Calculated properties

## NiPd₅ in No. 155
r2SCAN results
electronic DOS g(E_F): 1.03 per eV per atom
unrenormalised electronic heat capacity coefficient: 14.64 mJ/(mol K²)

## Sr₅AuZn₄ in No. 123
r2SCAN results
principal EFG component V_zz at the Au site: -5.79 ×10²¹ V/m²
asymmetry parameter of the electric field gradient at Au: 0.00
magnitude of the Au quadrupole coupling constant: 76.5 MHz
maximum gold nuclear quadrupole resonance (NQR) frequency: 38.3 MHz

## Ca₅Pt₂Ga in No. 140
r2SCAN results
principal EFG component V_zz at the Pt site: -18.7 ×10²¹ V/m²
asymmetry parameter of the electric field gradient at Pt: 0.08

## Cs2Tl3OsO6 in C2/m
r2SCAN results
principal EFG component V_zz at the Os site: 15.5 ×10²¹ V/m²
asymmetry parameter of the electric field gradient at Os: 0.79

## AuRhCl₄ in No. 15
r2SCAN+rVV10 results
principal EFG component V_zz at the Au site: -38.2 ×10²¹ V/m²
asymmetry parameter of the electric field gradient at Au: 0.06
magnitude of the Au quadrupole coupling constant: 505 MHz
maximum gold nuclear quadrupole resonance (NQR) frequency: 253 MHz

## Sr₅Sn₂As in No. 140
r2SCAN results
enthalpy of formation: -0.87 eV/atom

## SrCa₃Au in No. 221
r2SCAN results
principal EFG component V_zz at the Ca site: -4.24 ×10²¹ V/m²
magnitude of the Ca quadrupole coupling constant: 4.18 MHz
maximum calcium nuclear quadrupole resonance (NQR) frequency: 0.896 MHz

## Mg₃Nb₂O₈ in No. 64, substitutional titanium on the niobium site, at the chemical potential limit most favorable to the defect
r2SCAN with HSE06 band edges results
defect formation enthalpy with the Fermi energy at midgap: 0.28 eV

## half-Heusler ThNiSn
GW (G0W0 from r2SCAN) results
calculated smallest direct band-gap energy E_g,dir: 0.62 eV
Z_VBM: 0.74
Z_CBM: 0.71
calculated SOC-corrected band gap: 0.28 eV
calculated minimum vertical band gap in the presence of SOC: 0.33 eV

## Ti₃GaC₂ MAX phase, hole transport
r2SCAN+SOC results
remark: The undoped crystal's own electrons and holes change the coefficient by 10 μV/K or more up to 10²¹ per cm³ at 300 K, up to 10²¹ at 600 K and up to 10²¹ at 900 K, and the second set's often at heavier doping and lower temperature too. Those values hang on the overlap, and on giving electrons and holes the same relaxation time. r2SCAN can close a real gap. HSE06 gives these bands no gap
largest ratio of power factor to scattering time at 300 K: 4.0 ×10¹⁰ W/(m K² s)
largest ratio of power factor to scattering time at 600 K: 12 ×10¹⁰ W/(m K² s)
largest ratio of power factor to scattering time at 900 K: 18 ×10¹⁰ W/(m K² s)

## BaPdPtZn in No. 160
r2SCAN results
principal EFG component V_zz at the Pt site: 26.2 ×10²¹ V/m²
asymmetry parameter of the electric field gradient at Pt: 0.00

## Rb₃Au₃As₂ in No. 166
r2SCAN+rVV10 results
magnitude of the As quadrupole coupling constant: 2.12 MHz
maximum arsenic nuclear quadrupole resonance (NQR) frequency: 1.06 MHz

## V8Os in I4/mmm
r2SCAN results
principal EFG component V_zz at the Os site: 9.13 ×10²¹ V/m²
asymmetry parameter of the electric field gradient at Os: 0.00
magnitude of the Os quadrupole coupling constant: 190 MHz
maximum osmium nuclear quadrupole resonance (NQR) frequency: 95.0 MHz

## Na₃PtH₄ in No. 63
r2SCAN results
T_lum (film thickness 10 nm): 78 %

## RbCuZrSe3 in Cmcm, on the r2SCAN+rVV10 structure
G0W0 from r2SCAN, plus r2SCAN's shift by spin-orbit coupling results
calculated band gap: 1.13 eV
expt.: band gap = 0.95 eV (diffuse reflectance)

## VFeRh2 in P4/mmm
r2SCAN+SOC results
MAE density: -0.39 MJ/m³
MCA energy: -0.065 meV per magnetic atom

## Pd₅AuSn₃ in No. 193
r2SCAN results
principal EFG component V_zz at the Au site: -13.3 ×10²¹ V/m²
asymmetry parameter of the electric field gradient at Au: 0.00
magnitude of the Au quadrupole coupling constant: 176 MHz
maximum gold nuclear quadrupole resonance (NQR) frequency: 88.1 MHz

## Sc₅CoAu₂ in No. 55, Au-197 Moessbauer spectrometry
r2SCAN results
ΔE_Q(Au): -3.15 mm/s
principal EFG component V_zz at the Au site: -29.0 ×10²¹ V/m²
asymmetry parameter of the electric field gradient at Au: 0.37

## Bi2WO6 in Pca21, Pb on Bi's site, site 4a at 0.02 0.08 0, in the growth that favours it most
r2SCAN with HSE06 band edges results
defect formation enthalpy with the Fermi energy at midgap: 0.51 eV

## Eu on GaN(000-1)
r2SCAN results
interfacial energy σ: -0.41 J/m²

## BiTeBr/SnSe₂ heterobilayer
HSE06 with a spin-orbit shift results
calculated energy gap of SnSe₂: 1.452 eV
calculated energy gap of BiTeBr: 1.226 eV

## chalcopyrite copper gallium telluride
GW (G0W0 from r2SCAN) results
calculated band gap: 1.41 eV
expt.: band gap = 1.24 eV (chalcopyrite)

## TbPdIn in No. 189
r2SCAN results
lowest plasmon energy: 12.11 eV
bandwidth of hyperbolic dispersion: 0.00 eV

## Ba₂AgAuP₂ in No. 187
r2SCAN+rVV10 results
principal EFG component V_zz at the Au site: 55.2 ×10²¹ V/m²
asymmetry parameter of the electric field gradient at Au: 0.00
magnitude of the Au quadrupole coupling constant: 730 MHz
maximum gold nuclear quadrupole resonance (NQR) frequency: 365 MHz